Calculated properties

GGA-PBEsol run on NbMnFeSn (F-43m) (remark: without LO-TO splitting) finished: highest phonon wavenumber at q = 0 (without LO–TO splitting) = 273 1/cm
GGA-PBEsol run on ZrLiCsF₆ (P312) finished: ε(0) = 6.5
BEEF-vdW run on AlInTe₃ (Cmc2₁) (remark: without LO-TO splitting) finished: highest phonon wavenumber at q = 0 (without LO–TO splitting) = 323 1/cm
HSE run on BiScSe₃ (P2₁/m) finished: formation energy from the elements = -1.16 eV per atom
LDA run on Pd₂Nb (Immm), at 4 GPa finished: DOS within ~0.2 eV of EF = 0.578 states/eV per atom, average Fermi velocity = 5.885 10⁵ m/s
r²SCAN run on VNb₃Ta₄ (P4/mmm) finished: volume per atom = 17.5 Å³/atom
GGA-PBEsol run on A15 PtNb₃ (Pm3̄n) (remark: without LO-TO splitting) finished: highest phonon wavenumber at q = 0 (without LO–TO splitting) = 271 1/cm
PET-OMAD-S (machine-learned potential) run on wakefieldite (yttrium orthovanadate) finished: modulus of rigidity (Hill average) = 49.55 GPa, VRH-averaged elastic modulus E = 132.3 GPa, elastic stiffness c11 = 238.7 GPa, elastic stiffness c12 = 49.84 GPa, elastic stiffness c13 = 83.84 GPa, elastic stiffness c33 = 306.4 GPa [experiment: Young's modulus 133 GPa, C11 244.5 GPa (zircon, 300 K, ultrasonic), C12 48.9 GPa, C13 81.2 GPa, C33 313.7 GPa (zircon, 300 K, ultrasonic)]
MACE-MPA-0 (machine-learned potential) run on ZrSc₂CaO₆ (R3̄) finished: volume per atom = 13.9 Å³/atom
r²SCAN run on Ba2CaWO6 (C2/m), -2% uniaxial strain along [001] finished: strain-induced change in total energy = 3.105 meV/atom, σ (uniaxial, tension positive) = -3.365 GPa
AM05 run on Al₂CuNiRu (I4mm), +2.4% uniaxial deformation along [110] finished: calculated band-gap energy = 0.00 eV
r²SCAN run on monoclinic hafnium oxide (P2₁/c), applied [001]–[010] shear of +1.12% (remark: without LO-TO splitting) finished: highest phonon wavenumber at q = 0 (without LO–TO splitting) = 771 1/cm [experiment: unstrained HfO2 (monoclinic, P21/c): highest zone-centre phonon 774 cm⁻¹ (highest Raman-active mode, Raman spectroscopy)]
r²SCAN run on zincblende aluminum arsenide (F4̄3m), uniaxial [110] strain of +3%, laterally clamped finished: ε(0) = 10.5 [experiment: unstrained AlAs (F-43m): static permittivity 10.06 (300 K)]
GGA-PBEsol run on ScTiMn4 (F-43m) finished: DOS within ~0.2 eV of EF = 1.241 states/eV per atom, spin polarisation in the vicinity of the Fermi level = 33.97 %, modulus of rigidity (Hill average) = 44.04 GPa, VRH-averaged elastic modulus E = 123.2 GPa, elastic stiffness c11 = 252.2 GPa, elastic stiffness c12 = 178.4 GPa
GGA-PBEsol run on InScS₂ (R3̄m) finished: vt (polycrystal) = 2.711 km s⁻¹, Debye temperature from elastic constants = 322.3 K
GGA-PBEsol run on HgLiKSe₂ (I4̄m2) finished: electron band mass = 0.10 m₀
SevenNet-0 (machine-learned potential) run on Ga₂AlZr₆N₃ (C2/m) finished: formation energy from the elements = -1.12 eV per atom
PBEsol+DMFT run on SnNi₈ (I4/mmm), +3% biaxial strain parallel to (001) finished: largest persistent d-electron local moment in the paramagnet = 0.264 μ_B, maximum equal-time d-shell moment = 1.031 μ_B, quasiparticle mass enhancement 1/Z = 2.076
GFN1-xTB (tight binding) run on SnPb₃Se₃Te (R3m) (remark: without LO-TO splitting) finished: highest phonon wavenumber at q = 0 (without LO–TO splitting) = 198 1/cm
HSE run on YRbS₂ (P6₃/mmc) finished: calculated band-gap energy = 3.34 eV [experiment: YRbS2 (R-3m): band gap 4.04 eV (doped, band edge in photoluminescence excitation)]
LDA run on HgAg₂Cl₂Br₂ (C2), applied [001]–[010] shear of +2.25% finished: calculated band-gap energy = 1.05 eV
MACE-MPA-0 (machine-learned potential) run on BiMg₂Na₃O₆ (C2/m) finished: B0 = 86 GPa
HSE run on AlIrTiMg (F4̄3m) finished: calculated minimum direct band gap = 1.852 eV
PET-OMAD-S (machine-learned potential) run on ordered In₀.₆Ga₀.₂Al₀.₂P (Imm2) (remark: without LO-TO splitting) finished: highest phonon wavenumber at q = 0 (without LO–TO splitting) = 419 1/cm